Formula  Space group  Case  expt.  Method  Remark  Result
Ca2Mg4AsBi3  Cm  +2.4% uniaxial strain along [001], other dimensions held  -  SCAN  -  conduction-band effective mass 0.05 m0
NbNiAl2  I-4m2  +2% uniaxial strain parallel to [100]  -  GGA-PBEsol  -  electronic density of states near the Fermi level (within about 0.2 eV) 0.860 states/eV per atom; Fermi velocity averaged over the Fermi surface 2.885 10⁵ m/s
Nb2Si3C5  R3m  -1% uniaxial strain parallel to [0001]  -  GGA-PBEsol  -  volume per atom 12 Å3/atom
ordered Hf0.4Ti0.6N  C2/m  -  -  LDA  -  electronic density of states near the Fermi level (within about 0.2 eV) 0.411 states/eV per atom
Li2CoMn3O8  R3m  -1% biaxial strain parallel to (0001)  -  PBEsol+U  -  calculated band-gap energy 0.5 eV
Nb5MoN6  P-6m2  -3% biaxial strain in the (0001) plane, other dimensions held  -  LDA  -  mean nearest-neighbour (NN) spacing 2.128 angstrom; d_min(N–first shell) 2.104 angstrom; maximum distance from N to its first-shell neighbors 2.156 angstrom
PdPtSe2S2  -  sheet, +2.25% uniaxial strain along a shortest lattice vector  -  optB88-vdW  -  lowest optical phonon frequency at Γ (imaginary shown as negative) 88.28 cm⁻¹
Fe2CoNi  P4/mmm  -  -  GGA-PBE  -  total magnetic moment per atom 2.0 μB/atom
Ge2SiC  P3m1  at 12 GPa  -  GFN1-xTB (tight binding)  -  electronic density of states near the Fermi level (within about 0.2 eV) 0.464 states/eV per atom
HfSiC2  P3m1  -  -  LDA  -  orientationally averaged effective hole mass (harmonic average) 0.812 m0
ordered Ga0.5Al0.5Ru  Fm-3m  -  -  GGA-PBEsol  -  calculated band-gap energy 0.0 eV
wurtzite AlP  -  at 0.5 gigapascals  AlP (F-43m) at ambient pressure: electronic permittivity = 7.54  PBE+D3  -  lowest optical phonon frequency at Γ (imaginary shown as negative) 100.7 cm⁻¹; ε_∞ (isotropic average) 8.153
hcp In  P63/mmc  started as hcp  In (I4/mmm): volume = 26.14 Å³/atom (diffraction)  PET-OMat-S (machine-learned potential)  -  volume per atom 28 Å3/atom
ordered Ta0.5Nb0.5N  P-6m2  -  -  PET-OMat-S (machine-learned potential)  -  compression modulus 338 GPa
WS3  P21/c  -  -  GGA-PBEsol  -  average S-site bond length (first coordination sphere) 2.264 angstrom
hcp Co  -  at 6 gigapascals  Co (P63/mmc) at ambient pressure: ordered moment = 1.71 μB (powder, for Co)  LDA  -  electronic density of states near the Fermi level (within about 0.2 eV) 1.055 states/eV per atom; Fermi velocity averaged over the Fermi surface 2.973 10⁵ m/s; spin polarization near E_F -23.16 %; maximum spin magnetic moment on a single atom 1.469 μ_B
BAlN2  P-4m2  -1.5% biaxial strain parallel to (001)  -  HSE06@PBE  -  calculated band-gap energy 4.6 eV
BAs  P63/mmc  -1.5% biaxial strain parallel to (0001)  -  rev-vdW-DF2  -  ε_⊥ (normal to the (0001) plane) -0.020 %
Al2NP  P-6m2  -  -  PBE+D3(BJ)  doubtful  orientationally averaged effective hole mass (harmonic average) 1.212 m0
KLuZr2O6  Pmm2  -  -  SCAN  -  orientationally averaged effective hole mass (harmonic average) 2.587 m0
TiO2  I41/amd  on the lattice of HfO2  unstrained TiO2 (anatase, I41/amd): hole mass = 0.8 m_e  LDA (VWN)  -  orientationally averaged effective hole mass (harmonic average) 1.053 m0
As2Se3  -  atomically thin sheet  -  PBE0@PBE  -  calculated direct gap E_g,dir 1.945 eV
YTaO4  P21  +3.38% shear strain between [001] and [010]  -  mBJ  doubtful  orientationally averaged effective hole mass (harmonic average) 2.181 m0
Ag9In2Bi  P2/m  -  -  GGA-PBEsol  -  electronic density of states near the Fermi level (within about 0.4 eV) 0.278 states/eV per atom